First-principles data

tin sulfide (Sn₄S₅) (space group #87), +2.4% biaxial strain in the (110) plane by PET-OMAD-S (machine-learned potential) -> cell volume per atom 24.3 Å³ per atom
RbCa2TaO5 (space group Immm) by DFT (PBEsol) (remark: without LO-TO splitting) -> highest Γ-point phonon frequency 725 cm⁻¹
Ag₅Cu₃ intermetallic (space group #123), -0.75% uniaxial strain along [110] by PET-OMat-S (machine-learned potential) -> cell volume per atom 15.5 Å³ per atom
CoPt₂Ni intermetallic (space group #2) by MACE-MPA-0 (machine-learned potential) -> cell volume per atom 13.7 Å³ per atom
Na2TlInI4 (space group P2/m) by DFT (PBEsol) (remark: doubtful) -> electron effective mass 0.31 m_0
ZrAgGa intermetallic (space group #107) by DFT-LDA -> electronic DOS in a window of about ±0.2 eV centered on the Fermi energy 0.409 states/eV per atom, ⟨vF⟩ 5.128 10⁵ m/s
Y₂HfTi₃Ir₄ intermetallic (space group #21), +1.6% uniaxial strain along [100] by DFT-LDA -> electronic DOS in a window of about ±0.2 eV centered on the Fermi energy 0.974 states/eV per atom, strain energy per atom 2.021 meV atom⁻¹, applied uniaxial stress (σ > 0 for tension) 2.116 GPa
lead zinc selenide (PbZnSe₂) (space group #31) by DFT (r2SCAN) -> lowest q = 0 optical phonon frequency ν_opt (minus sign if imaginary) 26.42 cm⁻¹
PdTe5 (space group Cmmm), at 1.5 GPa by rVV10 -> cell volume per atom 29.8 Å³ per atom
Cd₃Zn₂Sn intermetallic (space group #123) by hybrid DFT (HSE06) -> cell volume per atom 20.9 Å³ per atom
Zn₂STe (space group #156), +1.2% biaxial strain in the (11-20) plane by PET-OMat-S (machine-learned potential) -> cell volume per atom 25.1 Å³ per atom
SrCu₂Sn intermetallic (space group #166) by DFT (PBEsol) -> ΘD (elastic) 250.5 K
calcium cadmium zinc telluride (CaCdZn₂Te₄) (space group #160) by DFT (PBEsol) (remark: without LO-TO splitting) -> highest Γ-point phonon frequency 230 cm⁻¹
lanthanum yttrium gallium germanide (LaYGaGe) (space group #38) by DFT (PBEsol) (remark: without LO-TO splitting) -> highest Γ-point phonon frequency 202 cm⁻¹
potassium platinum selenide (K₂PtSe₂) (space group #71), on the lattice of K2PtS2 by LAK -> calculated band gap 1.46 eV
Be2Ge2PBi3 (space group C2) by PET-OMat-S (machine-learned potential) -> E_f 0.16 eV per atom
PdP2O6 (space group Pmna), +3% uniaxial strain along [100] by DFT (PBEsol) -> lowest q = 0 optical phonon frequency ν_opt (minus sign if imaginary) 51.09 cm⁻¹
Be2Zn3S2Se3 (space group R3m) by DFT (PBEsol) -> E_f -0.76 eV per atom
magnesium lutetium hafnium oxide (MgLu₂HfO₆) (space group #148) by HISS -> calculated minimum direct energy gap 6.903 eV
GeTiO4 (space group Cc), +2% biaxial strain in the (100) plane, other dimensions held by PBEsol+DMFT -> largest local d moment surviving at long times in the paramagnet 0.000 μ_B, largest equal-time local magnetic moment of any d shell 1.202 μ_B
YCu2Al3 (space group P6/mmm), +4.5% shear strain between [0001] and [11-20] by DFT (r2SCAN) (remark: without LO-TO splitting) -> highest Γ-point phonon frequency 472 cm⁻¹
TlMgGaI₂Br₄ (space group #5) by DFT (PBEsol) -> electron effective mass 0.77 m_0
gold indium antimonide (Au₂In₃Sb) (space group #160) by HISS -> calculated band gap 0.00 eV
ScIrGa₂ intermetallic (space group #63) by hybrid DFT (HSE06) -> lowest q = 0 optical phonon frequency ν_opt (minus sign if imaginary) 80.23 cm⁻¹
1T-HfSe₂ (space group #164), -1% uniaxial strain along [0001] by HSE06+D3(BJ) -> calculated minimum direct energy gap 2.205 eV [measured: unstrained HfSe2 (1T, P-3m1): smallest direct gap 2.02 eV (reflectivity)]
Sc2NiAl8 (space group P4/mmm) by hybrid DFT (HSE06) -> c33 213.5 GPa, c44 70.93 GPa, Poisson's ratio (Voigt–Reuss–Hill average) 0.191, vL (polycrystal) 7.773 km/s, polycrystalline transverse sound velocity 4.802 km/s, ΘD (elastic) 619.7 K
rock-salt InAs (space group Fm-3m) by DFT (PBEsol) -> electronic DOS in a window of about ±0.2 eV centered on the Fermi energy 0.565 states/eV per atom, ⟨vF⟩ 8.489 10⁵ m/s
strontium gallium tin silicide (Sr₃Ga₂SnSi) (space group #44), +0.75% shear strain between [001] and [100] by PET-OMAD-S (machine-learned potential) -> strain energy per atom 0.129 meV atom⁻¹, σ_shear 0.200 GPa
Sr₂Mn₂OTe₂F₂ (space group #139), -0.5% uniaxial strain along [110] by DFT (PBEsol) -> cell volume per atom 19.2 Å³ per atom
Nb₃WCN₂ (space group #44) by hybrid DFT (HSE06) -> electronic DOS in a window of about ±0.2 eV centered on the Fermi energy 0.280 states/eV per atom
calcium mercury selenide (CaHgSe₂) (space group #166) by DFT (PBEsol) -> lowest q = 0 optical phonon frequency ν_opt (minus sign if imaginary) 61.82 cm⁻¹
BaFe2PAs (space group I4mm), +1.5% uniaxial strain along [100], other dimensions held by hybrid DFT (HSE06) -> calculated band gap 0.00 eV